TaMoN (space group P4/nmm, no. 129), -1% uniaxial strain along [001] by r2SCAN → atomic volume 12.3 Å3/atom; vs experiment: unstrained TaMoN (P4/nmm): volume = 12.34 Å³/atom (diffraction)